Calculated properties

* Mg4ZnO5 (space group R-3m), F at the O position (F(O)) (site 3 of 3), 1 out of 20: DFT (PBE) (remark: doubtful) total magnetization of the cell 0.125 μ_B, max. atomic spin moment ms 0.008 μ_B
* BaPbTi2O6 (space group I4mm), F at the O position (F(O)) (next to 2 Ti), 1 out of 24: BLYP (remark: doubtful: it includes the strain energy of another functional's geometry) ΔE_sub 0.01 eV
* Cr2AlB2 (space group Cmmm), Cd at the Al position (Cd(Al)), 1 out of 5: WC D(E) averaged from about 0.4 eV below to about 0.4 eV above EF 0.598 states/eV per atom
* InAlPSb (space group P-4m2): DFT (PBEsol) unit-cell edge length a 4.242 Å, c-axis lattice parameter 12.02 Å
* rhombohedral antimony(11-20), 6.6-Å-thick slab: MACE-MPA-0 (machine-learned potential) surface energy σ 0.41 J/m²
* Mg2ZnO3 (space group Immm): DFT (PBE) computed band gap 2.78 eV
* AlB2-type ThAl2: DFT (PBEsol) E_f -0.42 eV/atom; vs observed: formation enthalpy -140 kJ/mol (298 K, direct synthesis calorimetry)
* In3GaTe4(010) (space group P-1), 7.0-Å-thick slab: PET-OMat-S (machine-learned potential) surface energy σ 0.31 J/m²
* YTaSi2 (space group Pmc2_1), Hf at the Ta position (Hf(Ta)), doped with 25% hafnium: r2SCAN meta-GGA unit-cell edge length a 3.801 Å, length of lattice vector b 5.381 Å, c-axis lattice parameter 7.084 Å, mean distance between the dopant and its 7 nearest neighbours 2.829 Å, relative change in volume per atom 1.719 %
* copper (space group Fm-3m), neutral H at an interstitial site (H(i)), periodic cell with 27 atoms: DFT (PBE) D(E) averaged from about 0.4 eV below to about 0.4 eV above EF 0.287 states/eV per atom
* TaW2 (space group Fmmm): r2SCAN meta-GGA D(E) averaged from about 0.2 eV below to about 0.2 eV above EF 0.440 states/eV per atom, avg. Fermi velocity vF 7.483 10⁵ m/s
* MoRu (space group P-6m2), (11-20) surface, 8.2 Å film: r²SCAN+SOC vacuum work function 4.16 eV
* MgZn4Te5 (space group Cm), neutral Zn vacancy (V(Zn)) (site 3 of 4), 30-atom host supercell, chemical potentials taken from the elemental phases: DFT-LDA (remark: doubtful: it includes the strain energy of another functional's geometry) defect formation enthalpy ΔHf 2.43 eV
* Ga3AlP2As2(010) (space group Cm), 9.8-Å-thick slab: DFT (PBEsol) computed direct gap Eg,dir 1.205 eV
* SiGe5N8 (space group Pm), neutral Ge vacancy (V(Ge)) (site 2 of 5), 28-atom host supercell, chemical potentials taken from the elemental phases: r2SCAN meta-GGA (remark: doubtful: it includes the strain energy of another functional's geometry) defect formation enthalpy ΔHf 9.24 eV
* anti-Ruddlesden-Popper Ca4Sb2O (space group I4/mmm), neutral O vacancy (V(O)), periodic cell with 35 atoms: r2SCAN meta-GGA avg. 1NN radial relaxation around the defect (+ outward, − inward) 0.058 Å, maximum host-atom displacement 0.133 Å
* BN (space group P-6m2), Ge substituting for B (site 1 of 2), 1 in 18: r²SCAN+rVV10 computed widest DOS gap near the Fermi level EF 2.106 eV, computed HOMO-LUMO energy gap ΔEHL 1.286 eV; vs observed: undoped BN (P-6m2): optical gap 6.04 eV (deep-UV cryogenic micro-photoluminescence of the exciton)
* L12 Fe3Pt(111) (space group Pm-3m), 8.5-Å-thick slab: DFT-LDA (remark: doubtful: it includes the strain energy of another functional's geometry) surface energy σ 2.46 J/m²
* niobium phosphide(100) (space group I4_1md), 6.7-Å-thick slab: DFT (PBE) mean NN distance 2.459 Å, geometric slab thickness excluding atomic radii 5.286 Å, shortest interatomic contact 2.405 Å
* FeCoNi (space group Imm2): SevenNet-l3i5 (machine-learned potential) volume per atom 10.9 A^3/atom
* TiNbMoSi6 (space group P2): DFT (PBE) D(E) averaged from about 0.4 eV below to about 0.4 eV above EF 0.324 states/eV per atom
* W2GeSi3 (space group Cmmm), neutral H at an interstitial site (H(i)), periodic cell with 24 atoms: PW91 D(E) averaged from about 0.4 eV below to about 0.4 eV above EF 0.170 states/eV per atom
* wurtzite silicon carbide(10-10), 5.3 Å layer with hydrogen surface passivation: HSE06@PBE computed band gap 4.44 eV; vs observed: bulk SiC (2H, P63mc): band gap 3.2 eV
* hexagonal gallium nitride(10-10), 5.5-Å-thick slab: PBEsol+D3(BJ) computed direct gap Eg,dir 2.117 eV; vs observed: bulk GaN (wurtzite, P63mc): band gap 3.5 eV